compound & space group & case & observed & functional & remark & result \\
\hline
TeO$_{3}$ & R$\bar{3}$c & - & volume 11.27 Å³/atom (diffraction) & r²SCAN & - & volume 11.5 Å³/atom \\
Tm$_{2}$Ru$_{3}$Al & P6$_{3}$/mmc & - & - & r²SCAN & 4f moments left out & largest atomic moment 0.83 μB; magnetisation 0.24 T; size of the spin polarisation at Fermi level 4 %; lead of parallel spins over the best other order 8 meV per magnetic atom \\
CaCoFe$_{2}$O$_{6}$ & C2 & - & - & r²SCAN & the magnetic order is undecided & net moment 0.00 μB/atom \\
VP$_{2}$O$_{7}$ & Cc & - & - & r²SCAN+U & - & energy of formation -2.37 eV/atom \\
Na$_{3}$YCl$_{6}$ & R$\bar{3}$ & - & - & r²SCAN+rVV10 & - & net moment 0.00 μB/atom \\
GdScTl & P63/mmc & - & - & r²SCAN & - & computed band gap 0.00 eV \\
Mn$_{3}$Fe$_{2}$B$_{2}$ & Amm2 & - & - & GGA-PBE & - & net moment 1.25 μB/atom \\
CoTa$_{4}$Te$_{4}$ & P4/m & - & - & r²SCAN+rVV10 & - & volume 29.1 Å³/atom \\
CsFeGeO$_{4}$ & I$\bar{4}$ & transition: Néel & - & r²SCAN fit to orders, Monte Carlo & - & Néel temperature by the fit to orders 39 K \\
Mn$_{3}$(AsO$_{4}$)(OH)$_{4}$ & Pnma & - & volume 10.31 Å³/atom (293 K, diffraction) & r²SCAN+U & - & volume 10.5 Å³/atom \\
NiTa2S5 & Cmcm & - & - & r²SCAN+rVV10 & - & net moment 0.00 μB/atom \\
TcSBr & F$\bar{4}$3m & non-spin-polarized & - & r²SCAN+rVV10 & - & volume 21.1 Å³/atom \\
ordered Ba$_{0.5}$Sr$_{0.5}$HfO$_3$ & #44 & - & - & r²SCAN & - & net moment 0.00 μB/atom \\
half-Heusler LiZnAs & F$\bar{4}$3m & - & - & r²SCAN+rVV10 & - & shear modulus 48 GPa; Young's modulus 115 GPa \\
V$_{2}$SnSb$_{3}$ & Cmcm & - & - & r²SCAN & - & bulk modulus 71 GPa \\
ReTcBr$_{8}$ & P2 & - & - & r²SCAN+rVV10 & - & computed least direct gap 1.09 eV \\